Formula; Space group; Theory; Result; lab value
monoclinic TaGaO4; #4; DD-r²SCANH with spin-orbit coupling; minimum direct energy gap less the fundamental gap with the dielectric-dependent hybrid DD-r²SCANH 0.04 eV; -
triclinic Fe2NaO4; #2; r²SCAN+U; magnetic moment per atom 0.00 Bohr magnetons per atom; -
Ba4O3I2; Ibam; r²SCAN; volume 31.7 Å³/atom; -
orthorhombic SnZnNiLa6; #71; r²SCAN; magnetic moment per atom 0.00 Bohr magnetons per atom; -
(111)-oriented cubic Re2Lu surface; #227; r²SCAN; surface energy per unit area 2.55 J m⁻²; -
tetragonal Be2NiMn; #123; r²SCAN+rVV10; "decomposition energy (negative if stable) 46 meV atom⁻¹; DOS at the Fermi level 0.35 per eV per atom"; -
monoclinic AlLiCl4; #14; r²SCAN+rVV10; "ρ_calc 2.09 g/cc; decomposition energy (negative if stable) -11 meV atom⁻¹; cohesive energy (E_coh) 3.73 eV per atom"; -
rhombohedral ScKSe2; #166; an optimally tuned hybrid (PBE-based, with a spin-orbit correction); calculated E_g^dir − E_g (optimally tuned hybrid) 0.88 eV; -
Nd3Se4; I-43d; r²SCAN+rVV10; bulk modulus B_0 80 GPa; -
tetragonal MoCdTeO6; #113; r²SCAN+rVV10; magnetic moment per atom 0.00 Bohr magnetons per atom; -
rhombohedral InAgSe2; #166; HSE06; volume 22.7 Å³/atom; InAgSe2 (I-42d): volume = 27.00 Å³/atom (diffraction)
rhombohedral Rh7La2; #166; r²SCAN; magnetic moment per atom 0.00 Bohr magnetons per atom; -